First-principles data

TaFe2 (P63/mmc); r2SCAN+D4; net moment: 1.43 μB per atom
lithium iron(II) phosphate (Pnma); r2SCAN+D4 (remark: in its own antiferromagnetic order); net moment: 0.00 μB per atom [experiment: saturation moment per atom 0.6286 μB (orthorhombic olivine, single crystal, in a saturating field, 5 K, pulsed-field magnetization)]
BaFeF$_4$ (Cmc2$_1$); HSE06+D3 (remark: in its own antiferromagnetic order); net moment: 0.00 μB per atom
cerium(III) nitride (Fm$\bar{3}$m); DFT (LDA); net moment: 0.00 μB per atom
chalcocyanite (cupric sulfate); r2SCAN+D4 (remark: in its own antiferromagnetic order); net moment: 0.00 μB per atom
pyrite-type manganese diselenide; r2SCAN+D3 (remark: D3 may have made this false; in its own antiferromagnetic order); net moment: 0.00 μB per atom [experiment: MnSe2 (P-3m1): saturation moment per atom 1.3 μB (monolayer, film, approximate, MBE-grown on GaSe-seeded GaAs)]
LuCoC$_2$ (Amm2); optB86b-vdW; net moment: 0.00 μB per atom
CuSiO3·H2O (R-3); MS2 (remark: in its own antiferromagnetic order); net moment: 0.00 μB per atom